Computed values

When the (001) Au2Be surface in I4/mcm, tetragonal (another cut) is calculated with DFT-PBE, the γ_surf is 0.9 J/m^2. In experiments on Ta2N (P-31m), the formation enthalpy is -270.7 kJ/mol (298.15 K, combustion bomb calorimetry). When hexagonal ditantalum nitride in P-31m, trigonal is calculated with DFT-r2SCAN, the formation energy per atom is -1.0 eV atom⁻¹. When a crystal of GaN with magnesium doping of 10^17 per cm³, thermally annealed at 800 °C following 1250 °C growth at anion share 0.9 under hydrogen at 10^−2 bar is calculated with VASP (PBEsol) (remark: hydrogen from H2 or its compound with the anion, whichever gives it the lower chemical potential), the acceptor binding energy is 0.218 eV. We ran DFT-r2SCAN on cadmium hafnate in R-3, rhombohedral (remark: without LO-TO splitting) and found that its top zone-centre optical mode is 654 1/cm. When LiPdH in P4/mmm, tetragonal is calculated with DFT-r2SCAN, the V/N is 10 A^3/atom. We ran DFT-r2SCAN on the (100) ZnAl8As9 surface in Imm2, orthorhombic and found that its γ_surf is 0.8 J/m^2. We ran the study of a defect (r²SCAN+rVV10, against HSE06's band edges) on an interstitial H atom in KSrSb in P6_3/mmc, hexagonal and found that its energy of formation of the defect with the Fermi energy at the gap centre, in the growth limit that favours it is 1.44 eV. When rhodium monohydride in Fm-3m, cubic is calculated with DFT-r2SCAN, the largest atomic magnetic moment is 0.63 μ_B, the magnetisation μ_0M is 0.52 T, the absolute spin polarisation at the Fermi level is 43 % and the energy by which FM order is favored over the best competing order is 35 meV per magnetic atom. We ran DFT-r2SCAN on Hf2IrPt5 in P-62m, hexagonal and found that its net magnetic moment μ is 0.0 μB per atom. We ran DFT-r2SCAN on Rb2Sn2O3 in Cmcm, orthorhombic and found that its net magnetic moment μ is 0.0 μB per atom. When the (110) surface of Pd3Bi2S2 in I213 is calculated with DFT-r2SCAN, the γ_surf is 0.6 J/m^2. When CuI doped with lithium (10^15.1 cm⁻³) and cadmium (10^15 cm⁻³) at a growth temperature of 290 °C and an anion share of 1 is calculated with VASP (PBEsol with hybrid band edges), the log₁₀ of the hole density in cm⁻³ is 19.31, the acceptor binding energy is 0.150 eV, the common logarithm of the compensating charge per cubic centimetre is 17.29, the decimal logarithm of the solubility in atoms per cubic centimetre is 21.35 and the chemical-potential supersaturation is -0.537 eV. When Ca2MgO2Br2 in P3m1, trigonal is calculated with r²SCAN+rVV10, the net magnetic moment μ is 0.0 μB per atom. When Ir4Cd2B3 in Imm2 is calculated with r²SCAN+rVV10, the formation energy per atom is -0.2 eV atom⁻¹. We ran DFT-r2SCAN on an interstitial H atom in BeAlB in F-43m, cubic and found that its binding energy E_b of one inserted H atom is -2.10 eV, its ΔV_rel(H_i) is 5.0 Å^3 and its change in total magnetization of the cell upon insertion of one H atom is 0.00 μ_B. We ran DFT-r2SCAN on InAlTeO6 in P312 and found that its V/N is 11 A^3/atom.